Computed values

crystal; symmetry; system; functional; result; observed
L10 VIr; No. 123; under +0.75% of biaxial strain in the (001) plane; DFT-PBEsol; "lattice constant a 2.741 Å; lattice constant c 3.606 Å"; unstrained VIr (P4/mmm): a = 2.77, c = 3.651 Å (diffraction)
PtPd2; No. 139; -; DFT-PBE; "lattice constant a 2.788 Å; lattice constant c 11.86 Å"; -
Pb2ZrTiO6; No. 6; N_O center (next to 2 Zr), 1 in 18; DFT-PBE; "lattice constant a 4.272 Å; lattice constant b 8.018 Å; lattice constant c 4.192 Å; mean distance from the doped site to its 2 nearest neighbours 2.229 Å; change in volume per atom 0.053 %"; -
YSe; No. 71; -; DFT-PBEsol; "lattice constant a 4.012 Å; lattice constant b 4.038 Å; lattice constant c 5.690 Å; density 6.049 g/cm³; mean distance to the nearest neighbour 2.845 Å; mean distance from Y to its 6 nearest neighbours 2.846 Å"; -
InTaS2Se2; P21/c; As substituting for S, 12.5% As; DFT-PBEsol; "lattice constant a 6.290 Å; lattice constant b 6.398 Å; lattice constant c 6.409 Å; mean distance from the doped site to its 3 nearest neighbours 2.581 Å; change in volume per atom 1.312 %"; -
GeSi5N8; No. 82; Ce_Si center (site 1 of 2), 1 in 10; DFT-PBEsol; "lattice constant a 6.616 Å; lattice constant c 6.699 Å; mean distance from the doped site to its 4 nearest neighbours 2.195 Å; change in volume per atom 6.003 %"; -
InAl3P2As2; No. 6; Si_P center (next to 3 Al and 1 In), under +2.4% of biaxial strain in the (001) plane ({0001} on the underlying hexagonal axes), 1 in 8; DFT-PBE; "lattice constant a 6.972 Å; lattice constant b 4.143 Å; lattice constant c 7.171 Å; mean distance from the doped site to its 4 nearest neighbours 2.516 Å; change in volume per atom 0.115 %"; -
HfZrMoN3; No. 156; -; DFT (LDA); "lattice constant a 3.033 Å; lattice constant c 16.23 Å"; -
In4AlGaP4As2; No. 3; Sn_As center, 1 in 4; DFT-PBEsol; "lattice constant a 5.774 Å; lattice constant b 5.777 Å; lattice constant c 9.385 Å; mean distance from the doped site to its 4 nearest neighbours 2.727 Å; change in volume per atom 1.747 %"; -
SnSi3C2Ge2; Pmm2; P substituting for Ge (2-fold site), under +3% of biaxial strain in the (001) plane (on the ordered crystal's own axes), 1 in 8; DFT-PBEsol; "lattice constant a 3.222 Å; lattice constant b 8.071 Å; lattice constant c 5.258 Å; mean distance from the doped site to its 2 nearest neighbours 2.349 Å; change in volume per atom -0.598 %"; -
NbO; Pm-3m; -; DFT-PBE; lattice constant a 4.234 Å; a = 4.21 Å (vacancy-ordered rocksalt (Nb3O3))
Bi2InSbTe6; -; P_Te center (site 2 of 6) in a sheet, 1 in 12; DFT-PBEsol; "lattice constant a 4.195 Å; lattice constant b 7.346 Å; height between the outermost atoms 7.471 Å; mean distance from the doped site to its 3 nearest neighbours 2.619 Å; change in area per atom -2.355 %"; -
HgZn3S2Se2; Cm; Al substituting for Zn (next to 2 S and 2 Se), 16.7% Al; DFT-PBE; "lattice constant a 13.40 Å; lattice constant b 4.050 Å; lattice constant c 7.145 Å; mean distance from the doped site to its 4 nearest neighbours 2.364 Å; change in volume per atom 2.246 %"; -
Ir4SiGe3; No. 146; Ga_Si center, 1 in 4; DFT-PBEsol; "lattice constant a 6.863 Å; lattice constant c 8.327 Å; mean distance from the doped site to its 13 nearest neighbours 2.806 Å; change in volume per atom 0.460 %"; -
AlAsN2O; Cc; -; DFT-PBEsol; "lattice constant a 9.365 Å; lattice constant b 5.799 Å; lattice constant c 5.062 Å; density 3.527 g/cm³; mean distance to the nearest neighbour 1.739 Å; β of the conventional cell 91.43 °"; -
Fe3Co2; No. 69; -; DFT-PBEsol; "lattice constant a 2.793 Å; lattice constant b 3.977 Å; lattice constant c 19.76 Å; density 8.636 g/cm³; mean distance to the nearest neighbour 2.415 Å; shortest distance between two atoms 2.414 Å"; -